Task: estimate the GGA-PBEsol result for wurtzite BN.
Answer: atomic volume 5.9 Å³ per atom
When BN (F-43m) is measured, the volume is 5.91 Å³/atom (diffraction).

Q: What does GGA-PBEsol give for AlBNP in P3m1 (-1.5% uniaxial strain along [1-100])?
A: The atomic volume is 11.3 Å³ per atom.

Task: estimate the vdW-DF-C09 result for matlockite-type SrFBr in P4/nmm.
Answer: atomic volume 20.9 Å³ per atom

Q: What does BLYP give for A15 Mo3Ge in Pm-3n, no. 223?
A: The atomic volume is 16.0 Å³ per atom.

Q: What does PET-OMAD-S (machine-learned potential) give for BeTe in F-43m, no. 216 ((001) biaxial strain, ε = +0.75%)?
A: The atomic volume is 22.3 Å³ per atom.

Q: What does GGA-PBEsol give for β-cristobalite SiO2 in I-42d, no. 122?
A: The atomic volume is 15.2 Å³ per atom.
As measured, SiO2 (P3221) has a volume of 12.56 Å³/atom (diffraction).

Task: estimate the DFT-LDA result for rock-salt SnAs.
Answer: atomic volume 22.7 Å³ per atom

Q: What does GGA-PBEsol give for alpha-Li2O?
A: The atomic volume is 8.0 Å³ per atom.
In experiments on it, the volume is 8.18 Å³/atom (diffraction).

Task: estimate the optB88-vdW result for C54 TiSi2.
Answer: atomic volume 14.5 Å³ per atom
In the lab, it shows a volume of 14.14 Å³/atom (diffraction).

Task: estimate the PW91 result for hcp Sc.
Answer: atomic volume 24.4 Å³ per atom
As measured, Sc (P63/mmc) has a volume of 24.97 Å³/atom (diffraction).

Task: estimate the PET-OMat-S (machine-learned potential) result for rock-salt CaS.
Answer: atomic volume 23.4 Å³ per atom
Experiment gives it a volume of 23.03 Å³/atom (diffraction).

Task: estimate the GGA-PBEsol result for PtCoO2 delafossite ((0001) biaxial strain, ε = +1.5%).
Answer: atomic volume 10.3 Å³ per atom